Calculations on CrPt6Bi (P4/mmm) with DFT-PBEsol yield a near-Fermi-level density of states (DOS, window half-width ≈ 0.2 eV) of 1.104 states/eV per atom, a near-E_F spin polarization of 55.11 % and a max. atomic spin moment m_s of 2.715 Bohr magnetons.
Calculations on RuInO4 (P21/c) (+1.5% biaxial strain in the (001) plane) with DFT-PBEsol (remark: doubtful) yield a cell volume per atom of 12 Å³ per atom.
Calculations on AlYZn2 (Fm-3m) with DFT (r2SCAN) yield a lowest optical-branch frequency at the BZ center (negative for an imaginary mode) of 134.1 cm^-1.
With LDA (VWN), we obtain for MnTi2Se4 (C2/m) (spins up-up-down) a calculated band gap of 0.0 eV.
With DFT (r2SCAN), we obtain for La5PAs4 (Immm) (remark: doubtful: the gap is so narrow that the bands may be crossed or inverted) a calculated direct gap E_g,dir of 0.370 eV.
Calculations on HfCo2Sn (P42/mmc) with PBEsol+DMFT yield a calculated band gap of 0.0 eV.
Calculations on CrB-type NbB (+2.25% biaxial strain in the (001) plane) with DFT-PBEsol yield a reflectivity at 589 nm of 51.57 %, a real refractive index (589 nm) of 3.237, an Im(ñ) at 589 nm of 2.964, a real refractive index (193 nm) of 1.854 and an Im(ñ) at 193 nm of 2.394.
With DFT (LDA), we obtain for NiPtAl2 (P4/mmm) a cell volume per atom of 13 Å³ per atom.
With DFT-PBEsol, we obtain for Sc2InO (R-3m) a cell volume per atom of 16 Å³ per atom.
Calculations on CH4N2S (P21/c) (at 8 GPa) with HSE06+D3 (remark: doubtful: two programs disagree under rVV10) yield an a-axis length of 3.514 Å and a lattice parameter c of 12.85 Å. Experiment gives CH4N2S (P21/c) a = 4.237, b = 7.145, c = 13.009 Å (300 K, synchrotron X-ray powder diffraction, on the paper's own axes).
With DFT-PBEsol, we obtain for CrPt7 (I4/mmm) (+3% uniaxial strain along [001]) a net magnetic moment μ of 0.3 μB/atom.
With PBEsol+DMFT, we obtain for Pb2RuBiO6 (Fm-3m) (on the lattice of Ba2RuBiO6) a calculated band gap of 0.6 eV.
Calculations on NaBaVF6 (P312) (+0.5% biaxial strain in the (0001) plane) with hybrid DFT (HSE06) yield a cell volume per atom of 17 Å³ per atom.
With MACE-MPA-0+D3(BJ) (machine-learned potential), we obtain for NbOBr2I (C2) a ΔE_f of -1.5 eV per atom.
Calculations on YMgAl4 (F-43m) with DFT (LDA) yield a cell volume per atom of 19 Å³ per atom.
Calculations on MnFe4Al3 (P4/mmm) (+2% uniaxial strain along [001], other dimensions held) with hybrid DFT (HSE06) yield a net magnetic moment μ of 1.9 μB/atom.
Calculations on Ag4Al3GaTe8 (Cm) (-4.5% uniaxial strain along [001]) with DFT (r2SCAN) yield a cell volume per atom of 31 Å³ per atom.
With DFT (r2SCAN), we obtain for Ag3TlZrS4 (P-43m) a direction-averaged hole mass m_h (harmonic mean) of 0.814 m_e.
With DFT-PBEsol, we obtain for Fe2MnNiGe8 (Immm) a ΔE_f of -0.1 eV per atom.
With DFT (r2SCAN), we obtain for Sc2Ag (I4/mmm) a calculated band gap of 0.0 eV.
Calculations on ZrScFe7 (Cm) with DFT-PBEsol yield a crystal density of 7.456 g/cm^3, a mean nearest-neighbour (NN) spacing of 2.490 Å, an a-axis length of 4.771 Å, a unit cell dimension b of 8.221 Å, a lattice parameter c of 6.177 Å and an angle β between the conventional lattice vectors a and c of 104.3 °.
Calculations on MnFe2Pt2Co5 (P4/mmm) with MACE-MPA-0 (machine-learned potential) yield an elastic modulus C44 of 136.2 GPa, a VRH Poisson's ratio of 0.329, a longitudinal acoustic velocity (polycrystalline average) of 4.876 km/s, a speed of sound (shear waves, polycrystal) of 2.461 km/s and a Debye characteristic temperature from elastic data of 355.2 K.
With SevenNet-0 (machine-learned potential), we obtain for Pb6S2SeTe3 (C2/m) (+0.75% biaxial strain in the (001) plane) a cell volume per atom of 32 Å³ per atom.
Calculations on Ni3Cu5 (P4mm) with DFT (LDA) yield a calculated band gap of 0.0 eV.
With DFT (r2SCAN), we obtain for L12 FePd3 a cell volume per atom of 14 Å³ per atom.
Calculations on C2H6IP (Pbca) with HSE06+D3 yield a calculated direct gap E_g,dir of 4.083 eV.
Calculations on Co8InSiAl6 (Fmmm) (spins alternating (010) planes) with DFT-PBEsol (remark: doubtful) yield a net magnetic moment μ of 0.0 μB/atom.
With HSEsol, we obtain for Zn3STe2 (C222) (-0.75% biaxial strain in the (001) plane) a calculated direct gap E_g,dir of 1.135 eV.
Calculations on RhCoAl2 (Fm-3m) with SCAN+rVV10 yield a ΔE_f of -1.0 eV per atom.
With r2SCAN+SOC, we obtain for Nb4InSnC2 (P-6m2) a calculated band gap of 0.0 eV.
With SCAN+rVV10, we obtain for C7H3F2As (P21/m) a calculated band gap of 2.3 eV.
Calculations on NdSb2O4Cl (P4/mmm) with DFT-PBEsol yield a bulk modulus B of 85 GPa.